We ran GGA-PBE on a (11-20)-oriented surface of wurtzite AlN [P63mc] (film thickness 7.8 Å) and found that its mean nearest-neighbour distance is 1.853 Å, its geometric slab thickness excluding atomic radii is 6.263 Å and its minimum nearest-neighbour distance is 1.802 Å.
We ran GGA-PBE on N on the C site (next to 3 Ta and 3 Ti) in Ta2TiC3 [P-3m1] (1/12 substitution) and found that its a is 3.137 Å, its c-axis lattice parameter is 7.651 Å, its mean distance between the dopant and its 6 nearest neighbours is 2.224 Å and its volumetric strain based on volume per atom is -0.364 %.
When a neutral Pd vacancy defect in PdNi [P-6m2] (36-atom supercell) is calculated with GGA-PBEsol, the average displacement of first-nearest-neighbor atoms away from the defect site is -0.058 Å and the displacement d_max of the most displaced host atom is 0.065 Å.
We ran HSE on the (001) surface of KH [Fm-3m] (11.2 Å film) (remark: doubtful: the cell, or its vacuum, may be too small for this result) and found that its calculated lowest direct band-gap energy E_dir is 4.379 eV.
We ran DFT-LDA on a neutral H interstitial in Zr2CS MAX phase [P63/mmc] (32-atom cell) and found that its density of states within about 0.4 eV of the Fermi energy is 0.247 states/eV per atom.
When monoclinic Ga2O3 is calculated with GGA-PBE, the calculated band gap is 1.96 eV. In experiments on Ga2O3 (C2/m), the band gap is 4.6 eV (beta, monoclinic, powder, 300 K, diffuse reflectance).
When a (110)-oriented surface of chalcopyrite LiInTe2 (film thickness 13.8 Å) is calculated with revTPSS, the calculated lowest direct band-gap energy E_dir is 1.800 eV. Experimentally, bulk LiInTe2 (chalcopyrite, I-42d) has a band gap of 1.46 eV.
When a neutral H interstitial in Sn2Si4C5Ge [P3m1] (36-atom supercell) is calculated with SCAN, the density of states within about 0.4 eV of the Fermi energy is 0.073 states/eV per atom.